MgZn4S5 (R3m), (0001)-plane biaxial strain: +3% | PET-OMAD-S (machine-learned potential) | total energy per atom referenced to zero strain 15.02 meV/atom | mean in-plane stress (negative in compression) 3.859 GPa
TaW (Cmmm) | DFT-r2SCAN | N(E) within ~0.2 eV of EF 0.724 states/eV per atom | mean Fermi velocity ⟨vF⟩ 6.567 10⁵ m/s
Sm-123 (Pmmm), (001)-plane biaxial strain: -2% | PET-OMat-S (machine-learned potential) | cell volume per atom 13.6 Å3/atom; vs experiment: unstrained Ba2SmCu3O7 (Pmmm): volume = 13.57 Å³/atom (diffraction)
CoRuAl2 (Fm-3m) | DFT-r2SCAN | mean Fermi velocity ⟨vF⟩ 6.313 10⁵ m/s | isotropic shear modulus μ (Hill approximation) 128.3 GPa | Young's modulus (Voigt–Reuss–Hill average) 319.4 GPa | elastic stiffness constant C11 364.0 GPa | elastic stiffness constant C12 130.4 GPa | elastic stiffness constant C44 136.6 GPa
Ta2W2Mo3 (C2/m) | BLYP | N(E) within ~0.2 eV of EF 0.469 states/eV per atom
NiFe (C2/m), +1.5% biaxial strain in the (100) plane | DFT-PBE | magnetic moment 1.65 μB/atom; vs experiment: unstrained Fe0.5Ni0.5 (alloy, Fm-3m): saturation moment per atom = 1.69 μB (experimental value quoted from Swartzendruber et al.)
NaMnVF6 (P42nm) | DFT-r2SCAN | cell volume per atom 12.7 Å3/atom
wurtzite GaSb (P63mc) | PBE+D3 (remark: doubtful: the pseudopotential, basis or grid may have caused an error) | lowest zone-centre optic mode frequency (negative when imaginary) 78.55 1/cm
Bi2Sb2As3Br3 (Cm), -3.6% uniaxial deformation along [010] | PBE+D3(BJ) | N(E) within ~0.2 eV of EF 0.255 states/eV per atom | total energy per atom referenced to zero strain 4.771 meV/atom | uniaxial stress (tension positive) -1.514 GPa
NaFeNbO4 (P4322) | PBE+U | magnetic moment 0.00 μB/atom
zinc manganite (Imma), (001)-plane biaxial strain: -1% | DFT-PBE | largest on-site spin moment 4.063 μ_B
CsRbVF7 (Pmmn) | DFT-r2SCAN | magnetic moment 0.00 μB/atom